Computed values

r2SCAN run on WTaMoCo5 [#8] finished: density of states N(E) averaged over approximately E_F ± 0.2 eV = 0.942 states/eV per atom, VRH shear modulus G = 87.44 GPa, Hill-averaged Young's modulus = 237.3 GPa, Poisson's ratio ν_H in the Hill approximation = 0.357, polycrystalline longitudinal elastic wave velocity v_l = 5.544 km/s, speed of sound (shear waves, polycrystal) = 2.616 km/s
PBEsol run on CuSn3 [Pm-3m] (remark: doubtful) finished: density of states N(E) averaged over approximately E_F ± 0.2 eV = 0.331 states/eV per atom, mean carrier speed at the Fermi energy = 9.699 10⁵ m/s
LDA run on HfV2NiSi2 [R-3m] finished: calculated energy band gap = 0.00 eV
PBEsol run on CrGa2As2 [Ibam] finished: density of states N(E) averaged over approximately E_F ± 0.2 eV = 0.220 states/eV per atom, degree of spin polarisation around E_F = 39.18 %, largest on-site spin moment = 1.833 μB
TPSSh run on Mg2PbZnTe4 [#6], +1.5% uniaxial deformation along [100] finished: calculated direct gap E_g,dir = 2.050 eV, median optical transition energy E_med = 4.676 eV
optB86b-vdW run on iron(II) bromide (FeBr2) [#12], fixed MnBr2 cell finished: magnetization M = 0.00 μ_B/atom; vs experiment: unstrained FeBr2 (P-3m1): saturation moment per atom 1.416 μB (in a saturating field, 4.2 K, magnetization above the metamagnetic transition at 3.15 T)
PBEsol run on cesium silver bismuth bromide (Cs2AgBiBr6) [#225] finished: volume per atom = 35.0 Å3/atom
r2SCAN run on Rh3Pt4 [#71] finished: longest Rh–X distance (X = first-shell neighbor) = 2.797 angstrom
HSE06 run on Sr4Sb2Se [I4/mmm] finished: volume per atom = 39.0 Å3/atom
PBEsol+D3(BJ) run on Cu2AsCl [P3m1], at 4.5 GPa finished: volume per atom = 14.9 Å3/atom
HSE06 run on Cr2Ga2Se5 [#164] finished: calculated energy band gap = 0.00 eV
PBEsol run on NbCo2 [#194], (0001)-plane biaxial strain: +1.6% finished: unit-cell parameter a = 4.787 angstrom, c lattice constant = 7.560 angstrom, density = 9.331 g/cc, average nearest-neighbor distance ⟨d_NN⟩ = 2.480 angstrom, d_min(Co–first shell) = 2.353 angstrom, longest Co–X distance (X = first-shell neighbor) = 2.429 angstrom
rev-vdW-DF2 run on Mo3S4Te2 [#164] finished: volume per atom = 20.0 Å3/atom
PET-OMat-S (machine-learned potential) run on Rh3Ni5 [#119] finished: single-crystal elastic constant C44 = 127.5 GPa, Poisson's ratio ν_H in the Hill approximation = 0.298, polycrystalline longitudinal elastic wave velocity v_l = 5.536 km/s, speed of sound (shear waves, polycrystal) = 2.971 km/s, Debye temperature from elastic constants = 429.8 K
PBEsol run on PbBi2S4 [#63] finished: electron band mass = 0.19 m_0
LDA (VWN) run on BaAg2Ge2 [#139], +2.4% uniaxial deformation along [100] finished: density of states N(E) averaged over approximately E_F ± 0.2 eV = 0.379 states/eV per atom
rev-vdW-DF2 run on Se2S [P1], -3.6% biaxial strain in the (001) plane, other dimensions held finished: calculated direct gap E_g,dir = 0.821 eV
PBEsol run on BaZn2P2 [#164] finished: calculated direct gap E_g,dir = 0.797 eV
HSE06 run on ScGaB2O6 [#148] finished: calculated direct gap E_g,dir = 6.668 eV
r2SCAN+D3(BJ) run on C28H20N2O4 [#15], at p = 1.5 GPa finished: calculated energy band gap = 1.06 eV
TM run on NbCu2CoAl2 [#51], -1% uniaxial deformation along [010] finished: density of states N(E) averaged over approximately E_F ± 0.4 eV = 0.564 states/eV per atom
bond-order (force field) run on ZnCdTe2 [#115], -3% uniaxial deformation along [110] finished: total energy per atom referenced to zero strain = 3.095 meV atom⁻¹, axial stress under uniaxial loading (tensile positive) = -1.068 GPa
r2SCAN+D3(BJ) run on Bi3TeS2 [P-3m1] finished: unit-cell parameter a = 4.192 angstrom, c lattice constant = 23.64 angstrom, density = 7.555 g/cc, average nearest-neighbor distance ⟨d_NN⟩ = 2.913 angstrom
HSE06 run on Y3PSb2 [#164] finished: calculated energy band gap = 0.00 eV